DFT results

When the (110) surface of Ti2Ru5Al3 (space group P2/m) (11.1 Å film) is calculated with HISS, the WF is 3.70 eV. We ran GGA-PBEsol on Hf₄Zr₃Ti₃CuRh (space group No. 160) and found that its density of electronic states g(E) within roughly 0.4 eV on either side of the Fermi level is 1.192 states/eV per atom. When the (112̄0) face of InGa₄P₄As (space group No. 160) (5.9 Å film) is calculated with r²SCAN, the specific surface energy is 0.84 J/m2. When YLuCu₂C₂ (space group No. 69) is calculated with PET-OMat-S (machine-learned potential), the formation energy per atom is -0.23 eV per atom. We ran GGA-PBEsol on the (010) face of Sc₆Se₂S₃ (space group No. 12) (5.5 Å film) and found that its specific surface energy is 1.15 J/m2. We ran GGA-PBEsol on a substitutional Sb impurity at the Te site in Cd₅S₂Se₂Te (space group No. 8) (1 in 4) (remark: doubtful: it relaxed to a cell whose proportions differ from the given one's by over 8%) and found that its substitution energy is 1.51 eV. When CsRbCdSnTe4 (space group I222) is calculated with r²SCAN, the electron band mass is 0.39 m_0. When Na₂HgSnSe₄ (space group No. 82) is calculated with GGA-PBEsol (remark: without LO-TO splitting), the highest-frequency Γ mode without LO–TO splitting is 230 cm-1. We ran HSE on a substitutional Co impurity at the Fe site in a sheet of YFeF₆ (25% Co) and found that its CBM depth below vacuum is 6.28 eV. We ran GGA-PBEsol on YInGeS₄ (space group No. 4) and found that its a is 6.408 angstrom, its lattice parameter b is 6.581 angstrom and its c is 8.316 angstrom. We ran PET-MAD-S 1.6 (machine-learned potential) on the (11-20) surface of Sr2AuAl (space group R3m) (9.0 Å film) and found that its specific surface energy is 0.68 J/m2. When the (001) surface of K2UO4 (space group I4/mmm) (13.2 Å film) is calculated with r²SCAN+D3(BJ)-ATM, the CBM depth below vacuum is 1.94 eV. When EuFeO₃ (space group No. 62) is calculated with GGA-PBEsol (remark: not the ground state), the a is 5.328 angstrom, the lattice parameter b is 7.548 angstrom, the c is 5.335 angstrom, the theoretical density is 7.918 g/cm3, the mean nearest-neighbor separation is 2.008 angstrom and the shortest interatomic contact is 1.911 angstrom. Measurements on it find a = 5.593, b = 7.688, c = 5.377 Å (295 K, powder XRD, on the paper's own axes) and a density of 7.333 g/cm³ (perovskite, from unit-cell volume). We ran HSE on Tl₂HgSiSe₄ (space group No. 121) and found that its calculated widest band gap in the vicinity of the Fermi level is 1.430 eV and its calculated E_LUMO − E_HOMO is 1.430 eV. When a (101) surface slab of TaRu₅Si₄ (about 9 Å thick (on the ordered crystal's own axes), with Mo for the outermost Ru) is calculated with GGA-PBEsol, the density of electronic states g(E) within roughly 0.2 eV on either side of the Fermi level is 0.548 states/eV per atom. When ScHf₅C₆ (space group No. 12) is calculated with PET-OMat-S (machine-learned potential), the lowest optical-branch frequency at the BZ center (negative for an imaginary mode) is 129.5 cm-1.